Computed values

| formula | symmetry | system | functional | remark | result | expt. |
|---|---|---|---|---|---|---|
| orthorhombic Ca2SiTe2Se2 | No. 65 | - | DFT-PBEsol | doubtful: the cell and its end members may not have kept one structure | energy of mixing from Ca2SiSe4 and Ca2SiTe4 in the Cmmm structure 60.07 meV/atom | - |
| hexagonal TiB2 | - | - | vdW-DF | - | density of states within about 0.4 eV of the Fermi level 0.149 states/eV per atom | - |
| MgSiPAs | I212121 | Sb substituting for As, 1 in 10 | DFT-r2SCAN | - | substitution energy 0.91 eV | - |
| hexagonal ScZrCu4Ga2 | No. 187 | neutral antisite scandium on the gallium sublattice (Sc_Ga), vs. pure elements, 32 atoms/cell | DFT-r2SCAN | - | formation energy 1.30 eV | - |
| orthorhombic VNbO4 | No. 35 | - | DFT-PBEsol | - | formation energy -2.54 eV/atom | - |
| orthorhombic Sr3Pd2Cd2 | No. 71 | - | DFT-PBEsol | doubtful: it relaxed to a cell whose proportions differ from the given one's by over 8% | volume 28.0 Å³/atom | - |
| orthorhombic SrAg2GaSn | No. 44 | (0 1 0) facet, film thickness 6.7 Å | BLYP | doubtful | density of states within about 0.2 eV of the Fermi level 0.430 states/eV per atom | - |
| θ-Al2Cu | - | - | DFT-r2SCAN | - | density of states within about 0.4 eV of the Fermi level 0.319 states/eV per atom | - |
| monoclinic LaPd6Cu6 | No. 12 | neutral palladium vacancy defect (Vac_Pd) (site 2 of 3), 26 atoms/cell | DFT-PBEsol | - | density of states within about 0.4 eV of the Fermi level 0.331 states/eV per atom | - |
| hexagonal MgCuAs | No. 186 | (10-10) facet, film thickness 17.7 Å | vdW-DF | doubtful: it includes the strain energy of another functional's geometry | surface energy 0.95 J/m2 | - |
| monoclinic TiMo2Al8 | No. 8 | neutral molybdenum vacancy defect (Vac_Mo) (next to 11 Al and 1 Ti), vs. pure elements, 33 atoms/cell | DFT-PBEsol | - | formation energy 1.87 eV | - |
| MgVRuCo | F-43m | neutral Mg-on-Co antisite, 32-atom cell, from the pure elements | DFT-r2SCAN | - | formation energy 1.39 eV | - |
| monoclinic Rh8Pt3 | No. 12 | rhodium-site gold (Au_Rh) (site 1 of 4), 1 of 24 replaced | DFT-r2SCAN | - | lattice constant a 8.602 Å; lattice constant b 3.846 Å; lattice constant c 9.820 Å; mean distance from the doped site to its 12 nearest neighbours 2.759 Å; change in volume per atom 0.791 % | - |
| orthorhombic Sc6PtCu5 | No. 65 | neutral interstitial hydrogen atom (H_i), vs. pure elements, 36 atoms/cell | PET-OMat-S (machine-learned potential) | - | formation energy -0.43 eV | - |
| CsICl6 | R-3m | - | DFT-HSE06 | - | volume 35.5 Å³/atom | - |
| W5Mo | C2/m | (100) surface, 18.9 Å film | DFT-r2SCAN | - | mean distance to the nearest neighbour 2.701 Å; distance between the film's outermost nuclei 17.18 Å; shortest distance between two atoms 2.592 Å | - |
| tetragonal Ca5In | No. 123 | indium-site lead (Pb_In), 1 of 4 replaced | mBEEF | doubtful: it includes the strain energy of another functional's geometry | substitution energy -0.30 eV | - |
| tetragonal Sr2Ag4SnGe3 | No. 115 | neutral germanium vacancy defect (Vac_Ge) (5-fold site), 30 atoms/cell | DFT-r2SCAN | - | density of states within about 0.4 eV of the Fermi level 0.418 states/eV per atom | - |
| tetragonal AgAlSiTe4 | No. 82 | - | DFT-r2SCAN | - | formation energy -0.29 eV/atom | - |
| Nb2RhAl3 | P63/mmc | (10-10) surface, 9.0 Å film | HSE12 | - | density of states within about 0.2 eV of the Fermi level 0.314 states/eV per atom | - |
| tetragonal Ru2Co2CuAl5 | No. 123 | (1 0 1) facet, film thickness 11.6 Å | r2SCAN+rVV10 | - | density of states within about 0.2 eV of the Fermi level 0.343 states/eV per atom; largest spin moment on one atom 1.869 μB | - |
| ScAlTaNbO8 | Cm | - | DFT-PBEsol | - | mean electron effective mass 1.16 m_e | - |
| hexagonal Sc2AsTe | No. 194 | (11-20) facet, film thickness 3.9 Å | HSE12 | - | calculated band gap 0.00 eV | - |
| L12 VPd3 | - | vanadium-site rhodium (Rh_V), 1 of 8 replaced | SOGGA | - | density of states within about 0.4 eV of the Fermi level 1.095 states/eV per atom; spin polarisation near the Fermi level 42.43 %; largest spin moment on one atom 1.247 μB | - |
| tetragonal PdS | No. 131 | (1 0 1) facet, film thickness 9.1 Å | HISS | - | calculated band gap 1.70 eV | bulk PdS (P42/m): optical gap = 1.6 eV (at an unstated temperature) |
| TaRh2Ni | I4/mmm | (100) surface, 5.8 Å film | mBEEF | - | work function 4.54 eV | - |
| A15 Ti3Ir | - | titanium-site gallium (Ga_Ti), 1 of 24 replaced | r2SCAN+SOC | - | substitution energy -0.31 eV | - |
| Cu4Al | - | (110) film, about 12 Å thick ({210} on the underlying cubic axes), with Ir for the outermost Cu | HISS | - | work function 4.67 eV | - |
| NaLiPdZnO4 | P2/m | - | DFT (LDA) | doubtful: it includes the strain energy of another functional's geometry | energy of mixing from Na2PdZnO4 and Li2PdZnO4 in the P2/m structure 52.23 meV/atom | - |
| monoclinic InGaAl8P8Sb2 | No. 5 | - | DFT-PBEsol | - | mean electron effective mass 0.37 m_e | - |
| trigonal Sn3Pt2S8Se2 | No. 156 | sulfur-site phosphorus (P_S) (site 5 of 8), 1 of 24 replaced | r2SCAN+D3(BJ) | - | calculated gap between filled and empty levels 0.000 eV | - |
| cubic NiZnAs | No. 216 | zinc-site magnesium (Mg_Zn), 1 of 8 replaced | DFT-HSE06 | - | substitution energy -0.54 eV | - |